With HSE06, we obtain for dwornikite (H₂NiSO₅) a computed E_gap of 5.3 eV.

With revPBE, we obtain for the (100) face of PdNiSi₂ [Pmn2₁, no. 31] (slab thickness = 10.2 Å) a computed E_gap of 0.0 eV.

Calculations on In2AlN3 [Imm2] with HSE06@PBE yield a computed E_gap of 1.6 eV.

With PBEsol, we obtain for Pt2PdAu [Pmm2] a computed E_gap of 0.0 eV.

With PBE+D3(BJ), we obtain for AsP₃ [R3̄m, no. 166] a computed E_gap of 0.0 eV.

Calculations on the (001) face of OsSbS [P2₁/c, no. 14] (slab thickness = 11.6 Å) with r2SCAN yield a computed E_gap of 0.0 eV. In experiments on bulk OsSbS (P21/c), the band gap is 1.2 eV (thermal gap, from data above 700 K, resistivity vs temperature).

With PW91, we obtain for alpha-Bi₂Pd [C2/m, no. 12] a computed E_gap of 0.0 eV. When Bi2Pd (C2/m) is measured, the band gap is 0 eV (α, a metal, no gap).

With PBEsol, we obtain for the (010) face of Bi₃SbSeTe₅ [Cm, no. 8] (slab thickness = 6.5 Å) a computed E_gap of 0.7 eV.

Calculations on the (100) face of Na₂PdAs₂ [Cmcm, no. 63] (slab thickness = 12.0 Å) with HSE06@PBE yield a computed E_gap of 1.1 eV.

Calculations on a sheet of WMoTe4 [C2/m] (1 layer) with HSE06@PBE yield a computed E_gap of 1.6 eV.

With PBE0@PBE, we obtain for the (101̄0) face of wurtzite CdS (slab thickness = 10.7 Å) a computed E_gap of 3.1 eV. In experiments on bulk CdS (P63mc), the band gap is 2.58 eV (at 1.3 K).

Calculations on Pt₂GaSb [Pmn2₁, no. 31] with PBEsol yield a computed E_gap of 0.0 eV.

With AM05, we obtain for the (111) face of HfRh₃ [Pm3̄m, no. 221] (slab thickness = 9.1 Å) a computed E_gap of 0.0 eV. Experimentally, bulk HfRh3 (Cu3Au type, Pm-3m) has a band gap of 0 eV (a metal, no gap).

With r2SCAN, we obtain for the (010) face of NbW [Cmmm, no. 65] (slab thickness = 11.4 Å) a computed E_gap of 0.0 eV.

With HSE06@PBE, we obtain for ordered Cd₀.₂₅Hg₀.₇₅I₂ [Pmm2, no. 25] a computed E_gap of 2.1 eV.

Calculations on the (100) face of ordered AlP₀.₅As₀.₅ [Pmn2₁, no. 31] (slab thickness = 3.9 Å) with WC yield a computed E_gap of 2.1 eV.

With BLYP, we obtain for α-GeTe [R3m] a computed E_gap of 0.5 eV. Measurements on it find an optical gap of 0.8 eV (crystalline, approximate absorption edge, probably Burstein-shifted above the true gap).

Calculations on ordered Ga₀.₅Al₀.₅Sb [Cm, no. 8] with LDA yield a computed E_gap of 0.4 eV.

With LDA, we obtain for GaP₃O₉ [Cc, no. 9] a computed E_gap of 4.7 eV.

With vdW-DF-cx, we obtain for the (100) surface of TiSi [Cmmm] (5.5 Å film) a computed E_gap of 0.0 eV. As measured, bulk TiSi (Pnma) has a band gap of 0 eV (metallic, no gap).

With PBE, we obtain for the (100) surface of TiVO4 [P-421m] (4.6 Å film) a computed E_gap of 0.0 eV.

Calculations on ordered Al₀.₂₅Ga₀.₇₅N [P4̄3m, no. 215] with LDA (VWN) yield a computed E_gap of 2.4 eV. As measured, Al0.25Ga0.75N (alloy, P63mc) has a band gap of 3.95 eV (film, 106 nm, 300 K, spectroscopic ellipsometry).

Calculations on ordered Ge₀.₅Si₀.₅O₂ [P2₁/c, no. 14] with PBE yield a computed E_gap of 3.1 eV.

With HSE06@PBE, we obtain for the (10-10) surface of Pb6SeTe5 [P-3m1] (7.8 Å film) a computed E_gap of 1.1 eV.